DFT results

When the (100) surface of Sn3Se2Te (space group Immm) (4.4 Å film) is calculated with DFT-HSE06, the theoretical smallest valence-to-conduction band gap at the same k-point is 1.439 eV.
When the InSc$_2$N$_3$(110) surface (space group I4/mmm) (6.7-Å-thick slab) is calculated with vdW-DF-cx, the theoretical smallest valence-to-conduction band gap at the same k-point is 1.349 eV.
We ran HSE06@PBE on the hexagonal GaInO$_3$(10$\bar{1}$0) surface (space group P6$_3$/mmc) (8.6-Å-thick slab) and found that its theoretical smallest valence-to-conduction band gap at the same k-point is 2.993 eV. In the lab, bulk GaInO3 (β-Ga2O3 type, C2/m) shows a band gap of 3.3 eV (approximate).
When the zinc telluride(110) surface (4.3-Å-thick slab) is calculated with rev-vdW-DF2, the theoretical smallest valence-to-conduction band gap at the same k-point is 2.206 eV. In experiments on bulk ZnTe (zinc blende, F-43m), the band gap is 2.25 eV.
When an isolated sheet of MoW$_2$S$_3$Se$_3$ (space group Cm) (2L) is calculated with GLLB-SC, the theoretical smallest valence-to-conduction band gap at the same k-point is 2.033 eV.
We ran PBEsol0 on Ga$_2$AlN$_3$ (space group Fmm2) and found that its theoretical smallest valence-to-conduction band gap at the same k-point is 3.634 eV. Experiment gives Ga2AlN3 (alloy, P63mc) a band gap of 4.09 eV (film, photoluminescence peak).
We ran HSE06@PBE on In$_2$SeS (space group Pmn2$_1$) and found that its theoretical smallest valence-to-conduction band gap at the same k-point is 1.985 eV.
When the (100) surface of YTaO4 (space group P21) (10.2 Å film) is calculated with HSE06@PBE, the theoretical smallest valence-to-conduction band gap at the same k-point is 4.814 eV. In the lab, bulk YTaO4 (C2/c) shows an optical gap of 5.0 eV (single crystal, absorption edge from Tauc plots of polarized transmittance).
When the AlGaScN$_3$(11$\bar{2}$0) surface (space group P3m1) (7.6-Å-thick slab) is calculated with DFT-PBEsol, the theoretical smallest valence-to-conduction band gap at the same k-point is 0.842 eV.
We ran r²SCAN+D4 on the Cd$_2$SSe(11$\bar{2}$0) surface (space group P3m1) (8.6-Å-thick slab) and found that its theoretical smallest valence-to-conduction band gap at the same k-point is 2.080 eV.
When Sn$_2$S$_3$Se (space group P2$_1$/m) is calculated with HSE06@PBE, the theoretical smallest valence-to-conduction band gap at the same k-point is 1.661 eV.
We ran DFT-HSE06 on the Al$_2$PAs(11$\bar{2}$0) surface (space group P3m1) (9.8-Å-thick slab) and found that its theoretical smallest valence-to-conduction band gap at the same k-point is 2.466 eV.
We ran revPBE on the double perovskite TiLa$_2$MgO$_6$(010) surface (8.4-Å-thick slab) and found that its theoretical smallest valence-to-conduction band gap at the same k-point is 3.120 eV.
We ran PBE0@PBE on wurtzite tin carbide and found that its theoretical smallest valence-to-conduction band gap at the same k-point is 2.527 eV.
When an isolated sheet of MoWSeTe$_3$ (space group C2/m) (2L) is calculated with HSE06@PBE, the theoretical smallest valence-to-conduction band gap at the same k-point is 1.617 eV.
When rock-salt lead(II) sulfide is calculated with DFT-HSE06, the theoretical smallest valence-to-conduction band gap at the same k-point is 0.962 eV. Experiment gives it a smallest direct gap of 0.41 eV (rocksalt, 300 K).